First-principles data

With DFT-LDA, we obtain for CsCl-type AuLi (Pm-3m) an enthalpy of formation of -0.5 eV per atom.
Calculations on ordered Sn$_{0.5}$Ge$_{0.5}$Se$_{0.5}$Te$_{0.5}$ (Pmm2) (-0.75% biaxial strain parallel to (001)) with GGA-PBEsol yield an energy relative to the unstrained structure of 1.122 meV per atom and an average in-plane stress (tensile positive) of -0.808 GPa.
Calculations on La$_2$MnAlO$_6$ (P4/mmm) (at p = 4 GPa) with GGA-PBEsol yield a computed bandgap of 0.0 eV.
With r2SCAN meta-GGA, we obtain for Zn$_4$InAlO$_7$ (P6$_3$/mmc) a cell volume per atom of 11 Å³/atom.
Calculations on an atomically thin sheet of CdCl$_2$ (cadmium chloride) (biaxially strained in plane by +1%) with HSE06 hybrid DFT yield a computed bandgap of 5.5 eV.
Calculations on Sn$_3$BrI$_5$ (P3m1) with r²SCAN+rVV10 yield a hole eff. mass (directional harmonic avg.) of 1.344 m₀, a modulus of rigidity (Hill average) of 7.19 GPa, a modulus of elasticity (Hill average) of 18.65 GPa, an elastic stiffness coefficient c$_{11}$ of 28.99 GPa and an elastic stiffness coefficient c$_{12}$ of 11.43 GPa.
Calculations on KCuZrS$_3$ (Cmcm) with GGA-PBE yield a lattice parameter a of 3.765 Å, a b-axis length of 14.35 Å, a length of lattice vector c of 9.825 Å, a crystal density of 3.630 g/cm^3, a mean nearest-neighbour distance of 2.504 Å and a shortest S–X distance (X in the first shell) of 2.292 Å. In the lab, it shows a = 3.73, b = 13.915, c = 9.754 Å (single crystal, 113 K, single-crystal X-ray diffraction, on the paper's own axes).
With r2SCAN meta-GGA, we obtain for ScSbGe$_2$Te$_2$ (P4mm) (+1% biaxial strain parallel to (001)) (remark: doubtful) an average DOS within approximately ±0.2 eV of the Fermi level of 0.484 states/eV per atom.
With GGA-PBEsol, we obtain for ordered Mg$_{0.25}$Zn$_{0.75}$S$_{0.75}$Te$_{0.25}$ (P3m1) (uniaxial [11-20] strain of -1.5%) (remark: without LO-TO splitting) a highest Γ-point phonon frequency of 365 cm^-1.
Calculations on LuScSi$_2$O$_7$ (C2) (under biaxial strain of +3% in the (001) plane, other dimensions fixed) with GGA-PBEsol yield a mean nearest-neighbour distance of 1.748 Å, a shortest Si–X distance (X in the first shell) of 1.646 Å and a largest Si–ligand distance in the first coordination shell of 1.658 Å.
Calculations on ordered SrZr$_{0.5}$Ti$_{0.5}$O$_3$ (P4/mmm) with GGA-PBEsol yield a crystal density of 5.245 g/cm^3, a mean nearest-neighbour distance of 2.131 Å, a lattice parameter a of 4.031 Å, a length of lattice vector c of 7.994 Å and a mean bond length between the Zr site and its 6 nearest neighbours of 2.041 Å.
With SevenNet-l3i5 (machine-learned potential), we obtain for WTeO$_6$ (P4mm) a Debye temperature Θ$_D$ from the average sound velocity of 588.8 K.
Calculations on ordered Ge$_{0.5}$Si$_{0.5}$O$_2$ (F-43m) (lattice fixed to that of SnSiO$_4$) with GGA-PBE (remark: doubtful) yield a hole eff. mass (directional harmonic avg.) of 1.882 m₀.
Calculations on GaB6P7 (R3m) with MACE-MPA-0 (machine-learned potential) yield a compression modulus of 131 GPa.
Calculations on ordered Mg$_{0.5}$Zn$_{0.5}$O (P3m1) (ordered P3m1 structure with 50% unlike-atom pairs) with PBEsol+D3 yield a cell volume per atom of 12 Å³/atom.
Calculations on MgSn$_2$CoO$_4$ (Pm) with HSEsol yield a largest atomic spin magnetic moment of 2.386 μB.
With HSE06 hybrid DFT, we obtain for InAl$_2$P$_3$ (P3m1) a computed E$_g$^dir of 2.809 eV.
With MS2, we obtain for ordered Hg$_{0.5}$Cd$_{0.5}$Se (P3m1) (at p = 3 GPa) (remark: doubtful: so small a gap may close between the k-points) a computed bandgap of 0.1 eV.
With GGA-PBE, we obtain for a sheet of VSn3S8 (remark: doubtful: a missing or small moment may come from starting with too little spin, or none) a vacuum work function of 6.0 eV.
Calculations on K2PdC2 (P-3m1) (+2.4% uniaxial strain along [0001], other dimensions held) with PET-MAD-S 1.6 (machine-learned potential) yield an energy relative to the unstrained structure of 9.597 meV per atom and a uniaxial tensile stress (negative in compression) of 5.268 GPa.
With optB88-vdW, we obtain for Pb$_2$ZrTaO$_6$ (P4/mmm) (at p = 12 GPa) an average DOS within approximately ±0.2 eV of the Fermi level of 0.417 states/eV per atom.
Calculations on Pt$_4$Co$_2$Ge$_3$ (Amm2) with PET-OMat-S (machine-learned potential) yield a cell volume per atom of 15 Å³/atom.
With PET-OMAD-S (machine-learned potential), we obtain for AlSb (aluminum antimonide) (I-4m2) an enthalpy of formation of 0.0 eV per atom. In experiments on AlSb (F-43m), the formation enthalpy is -12.034 kcal/mol, or -0.26092 eV/atom (298 K).
With MACE-MPA-0+D3(BJ) (machine-learned potential), we obtain for ordered In$_{0.25}$Ga$_{0.25}$Al$_{0.5}$Sb (Pmm2) an enthalpy of formation of -0.1 eV per atom.
With GGA-PBE, we obtain for BaCO3 (R3m) an enthalpy of formation of -2.2 eV per atom. When BaCO3 (witherite, Pnma) is measured, the formation enthalpy is -1216.3 kJ/mol, or -2.5212 eV/atom (298 K).
With GGA-PBEsol, we obtain for MnFeNi (I4mm) (+1.5% biaxial strain in the (001) plane) a mean Fermi velocity ⟨v$_F$⟩ of 2.474 10⁵ m/s and an average in-plane stress (tensile positive) of 5.339 GPa.
With PW91, we obtain for InSc2N3 (I4/mmm) a cell volume per atom of 12 Å³/atom.
With PBE+D3, we obtain for ordered CsSnCl$_{1.5}$Br$_{1.5}$ (P-4m2) an enthalpy of formation of -1.6 eV per atom.
Calculations on ordered In$_{0.25}$Ga$_{0.75}$Se$_{0.5}$S$_{0.5}$ (P3m1) with PBE+D3(BJ) yield a lowest zone-center optical phonon frequency (negative if imaginary) of 20.01 cm^-1.
With MACE-MPA-0 (machine-learned potential), we obtain for W$_7$Co (Im-3m) (remark: without LO-TO splitting) a highest Γ-point phonon frequency of 184 cm^-1.
Calculations on RuNbO$_4$ (Cmmm) with GGA-PBEsol yield an average DOS within approximately ±0.2 eV of the Fermi level of 0.687 states/eV per atom, a spin polarisation near the Fermi level of -19.01 % and a largest atomic spin magnetic moment of 0.253 μB.
Calculations on Sr$_2$RuNbO$_6$ (P4/mmm) (+3% biaxial strain parallel to (001)) with GGA-PBE yield an average DOS within approximately ±0.2 eV of the Fermi level of 0.262 states/eV per atom, a spin polarisation near the Fermi level of -57.59 %, a largest atomic spin magnetic moment of 0.992 μB, an energy relative to the unstrained structure of 24.55 meV per atom and an average in-plane stress (tensile positive) of 9.802 GPa.